Computed values

At the MACE-MPA-0 (machine-learned potential) level, VTaGe [I4/mmm] shows a polycrystalline shear modulus in the Voigt-Reuss-Hill approximation of 86.49 GPa, a VRH-averaged elastic modulus E of 226.3 GPa, a total energy with respect to the P4/nmm structure of 8.06 meV per atom and a Hill-averaged Poisson ratio of 0.308.
According to PET-OMAD-S (machine-learned potential), AlInSc2N4 [R3m] has a polycrystalline shear modulus in the Voigt-Reuss-Hill approximation of 124.6 GPa, a VRH-averaged elastic modulus E of 310.6 GPa, a stiffness matrix element C11 of 386.3 GPa, a stiffness matrix element C12 of 123.5 GPa, a stiffness matrix element C13 of 99.73 GPa and a stiffness matrix element C33 of 415.5 GPa.
At the EAM (force field) level, W4Ti [I4/m] shows a polycrystalline shear modulus in the Voigt-Reuss-Hill approximation of 129.1 GPa, a VRH-averaged elastic modulus E of 329.7 GPa, a stiffness matrix element C11 of 408.3 GPa, a stiffness matrix element C12 of 149.4 GPa, a stiffness matrix element C13 of 170.7 GPa and a stiffness matrix element C33 of 417.0 GPa.
At the DFT-LDA level, TlLi2I3 [P-4m2] shows a polycrystalline shear modulus in the Voigt-Reuss-Hill approximation of 5.91 GPa, a VRH-averaged elastic modulus E of 16.17 GPa, a stiffness matrix element C11 of 35.03 GPa, a stiffness matrix element C12 of 11.62 GPa and a stiffness matrix element C13 of 15.01 GPa.
According to PET-OMat-S+D3(BJ) (machine-learned potential), Cs2H4AsP [Imm2] has a polycrystalline shear modulus in the Voigt-Reuss-Hill approximation of 8.48 GPa, a VRH-averaged elastic modulus E of 20.82 GPa, a max. Γ phonon freq. (computed cell) of 2227 1/cm, a Hill-averaged Poisson ratio of 0.228, a polycrystalline longitudinal sound velocity of 2.620 km s⁻¹ and a transverse elastic wave velocity in the polycrystal of 1.556 km s⁻¹.
According to r2SCAN meta-GGA, wolframite NbInO4 has a polycrystalline shear modulus in the Voigt-Reuss-Hill approximation of 68.47 GPa, a VRH-averaged elastic modulus E of 182.5 GPa, a Hill-averaged Poisson ratio of 0.333, a polycrystalline longitudinal sound velocity of 6.641 km s⁻¹ and a transverse elastic wave velocity in the polycrystal of 3.323 km s⁻¹.
At the PET-OMat-S (machine-learned potential) level, MnTi2B6 [R-3m] shows a polycrystalline shear modulus in the Voigt-Reuss-Hill approximation of 198.3 GPa, a VRH-averaged elastic modulus E of 470.8 GPa, a stiffness matrix element C11 of 589.2 GPa, a stiffness matrix element C12 of 128.9 GPa, a stiffness matrix element C13 of 115.1 GPa and a stiffness matrix element C33 of 400.7 GPa.
At the PET-OMAD-S (machine-learned potential) level, GeSi2 [I-4m2] shows a polycrystalline shear modulus in the Voigt-Reuss-Hill approximation of 47.46 GPa, a VRH-averaged elastic modulus E of 119.0 GPa, a stiffness matrix element C11 of 150.9 GPa, a stiffness matrix element C12 of 32.96 GPa, a stiffness matrix element C13 of 57.85 GPa and a stiffness matrix element C33 of 125.6 GPa.
At the DFT (PBEsol) level, LaAlF6 [Fm-3m] shows a polycrystalline shear modulus in the Voigt-Reuss-Hill approximation of 32.66 GPa, a VRH-averaged elastic modulus E of 87.12 GPa, a stiffness matrix element C11 of 216.9 GPa, a stiffness matrix element C12 of 22.55 GPa and a stiffness matrix element C44 of 12.38 GPa.
According to PET-MAD-S 1.6 (machine-learned potential), SnHgCu2S3Te [Cm] has a polycrystalline shear modulus in the Voigt-Reuss-Hill approximation of 21.17 GPa, a VRH-averaged elastic modulus E of 56.95 GPa, a max. Γ phonon freq. (computed cell) of 313.1 1/cm, a Hill-averaged Poisson ratio of 0.345, a polycrystalline longitudinal sound velocity of 3.877 km s⁻¹ and a transverse elastic wave velocity in the polycrystal of 1.885 km s⁻¹.
At the r2SCAN meta-GGA level, B1 InN shows a polycrystalline shear modulus in the Voigt-Reuss-Hill approximation of 109.4 GPa, a VRH-averaged elastic modulus E of 274.4 GPa, a stiffness matrix element C11 of 293.6 GPa, a stiffness matrix element C12 of 132.2 GPa, a stiffness matrix element C44 of 134.1 GPa and a max. Γ phonon freq. (computed cell) of 501.7 1/cm.
In the lab, TaKO3 (Pm-3m) shows a shear modulus of 124 GPa, a Young's modulus of 316 GPa, a C11 of 431 GPa (cubic, single crystal, 298 K), a C12 of 102.7 GPa (cubic perovskite, single crystal, Brillouin scattering) and a C44 of 107.1 GPa. At the r2SCAN meta-GGA level, cubic TaKO3 (P4mm symmetry prior to optimization) shows a polycrystalline shear modulus in the Voigt-Reuss-Hill approximation of 134.9 GPa, a VRH-averaged elastic modulus E of 333.5 GPa, a stiffness matrix element C11 of 462.7 GPa, a stiffness matrix element C12 of 83.94 GPa and a stiffness matrix element C44 of 107.3 GPa.
According to SevenNet-l3i5 (machine-learned potential), CsCO3 [R-3c] has a polycrystalline shear modulus in the Voigt-Reuss-Hill approximation of 3.01 GPa, a VRH-averaged elastic modulus E of 8.40 GPa, a stiffness matrix element C11 of 25.86 GPa, a stiffness matrix element C12 of 15.60 GPa, a stiffness matrix element C13 of 11.83 GPa and a stiffness matrix element C33 of 11.06 GPa.
According to DFT (PBEsol), Y4AsN3 [Pm-3m] has a polycrystalline shear modulus in the Voigt-Reuss-Hill approximation of 96.21 GPa, a VRH-averaged elastic modulus E of 231.0 GPa, a max. Γ phonon freq. (computed cell) of 348.8 1/cm, a Hill-averaged Poisson ratio of 0.201, a polycrystalline longitudinal sound velocity of 6.650 km s⁻¹ and a transverse elastic wave velocity in the polycrystal of 4.070 km s⁻¹.
According to DFT (PBEsol), Ga3InP2Sb2 [Amm2] has a polycrystalline shear modulus in the Voigt-Reuss-Hill approximation of 33.15 GPa, a VRH-averaged elastic modulus E of 84.06 GPa, a Hill-averaged Poisson ratio of 0.268, an empirical-model Hv of 5.006 GPa, a polycrystalline longitudinal sound velocity of 4.515 km s⁻¹ and a transverse elastic wave velocity in the polycrystal of 2.543 km s⁻¹.
At the DFT (PBEsol) level, CdIn2GeSb4 [I-42m] shows a polycrystalline shear modulus in the Voigt-Reuss-Hill approximation of 20.45 GPa, a VRH-averaged elastic modulus E of 53.23 GPa, a stiffness matrix element C11 of 63.72 GPa, a stiffness matrix element C12 of 35.23 GPa, a stiffness matrix element C13 of 35.86 GPa and a stiffness matrix element C33 of 61.55 GPa.
According to PET-OMat-S (machine-learned potential), Cd3Hg2SSe4 [Imm2] has a polycrystalline shear modulus in the Voigt-Reuss-Hill approximation of 15.09 GPa, a VRH-averaged elastic modulus E of 40.68 GPa, a Hill-averaged Poisson ratio of 0.348, a polycrystalline longitudinal sound velocity of 3.251 km s⁻¹, a transverse elastic wave velocity in the polycrystal of 1.570 km s⁻¹ and a θD from the mean sound velocity of 170.1 K.
According to PET-OMat-S (machine-learned potential), TaNb2P5 [Cmc21] has a polycrystalline shear modulus in the Voigt-Reuss-Hill approximation of 40.11 GPa, a VRH-averaged elastic modulus E of 98.68 GPa, a Hill-averaged Poisson ratio of 0.230, a polycrystalline longitudinal sound velocity of 4.479 km s⁻¹, a transverse elastic wave velocity in the polycrystal of 2.652 km s⁻¹ and a θD from the mean sound velocity of 327.9 K.
At the PET-MAD-S 1.6 (machine-learned potential) level, PdLa2Si3 [Pmm2] shows a polycrystalline shear modulus in the Voigt-Reuss-Hill approximation of 38.94 GPa, a VRH-averaged elastic modulus E of 99.57 GPa, a Hill-averaged Poisson ratio of 0.278, a polycrystalline longitudinal sound velocity of 4.643 km s⁻¹, a transverse elastic wave velocity in the polycrystal of 2.573 km s⁻¹ and a θD from the mean sound velocity of 304.4 K.
At the PET-OMat-S (machine-learned potential) level, Cr5Pt [Cmmm] shows a polycrystalline shear modulus in the Voigt-Reuss-Hill approximation of 85.22 GPa, a VRH-averaged elastic modulus E of 198.7 GPa, a Hill-averaged Poisson ratio of 0.166, a polycrystalline longitudinal sound velocity of 4.667 km s⁻¹, a transverse elastic wave velocity in the polycrystal of 2.954 km s⁻¹ and a θD from the mean sound velocity of 412.6 K.
At the MACE-MPA-0 (machine-learned potential) level, RuPtTi2Si2 [Pmn21] shows a polycrystalline shear modulus in the Voigt-Reuss-Hill approximation of 74.49 GPa, a VRH-averaged elastic modulus E of 198.0 GPa, a Hill-averaged Poisson ratio of 0.329, a polycrystalline longitudinal sound velocity of 5.913 km s⁻¹, a transverse elastic wave velocity in the polycrystal of 2.986 km s⁻¹ and a θD from the mean sound velocity of 405.6 K.
According to PET-OMAD-S (machine-learned potential), Al5PtTi [P4/mmm] has a polycrystalline shear modulus in the Voigt-Reuss-Hill approximation of 51.34 GPa, a VRH-averaged elastic modulus E of 134.0 GPa, a stiffness matrix element C11 of 194.5 GPa, a stiffness matrix element C12 of 55.61 GPa, a stiffness matrix element C13 of 88.90 GPa and a stiffness matrix element C33 of 173.8 GPa.
In the lab, ZnY (Pm-3m) at ambient pressure shows a C11 of 99.7 GPa (single crystal, single-crystal measurement), a C12 of 46.5 GPa (single crystal, single-crystal measurement) and a C44 of 47.3 GPa (single crystal, single-crystal measurement). According to PET-OMAD-S (machine-learned potential), CsCl-type ZnY (under 2 GPa) has a polycrystalline shear modulus in the Voigt-Reuss-Hill approximation of 32.00 GPa, a VRH-averaged elastic modulus E of 82.76 GPa, a stiffness matrix element C11 of 90.32 GPa, a stiffness matrix element C12 of 54.94 GPa, a stiffness matrix element C44 of 47.55 GPa and a Hill-averaged Poisson ratio of 0.293.
At the PET-MAD-S 1.6 (machine-learned potential) level, Cd3Mg3SeTe5 [P3m1] shows a polycrystalline shear modulus in the Voigt-Reuss-Hill approximation of 10.72 GPa, a VRH-averaged elastic modulus E of 29.38 GPa, a stiffness matrix element C11 of 52.26 GPa, a stiffness matrix element C12 of 31.53 GPa, a stiffness matrix element C13 of 27.37 GPa and a stiffness matrix element C33 of 63.29 GPa.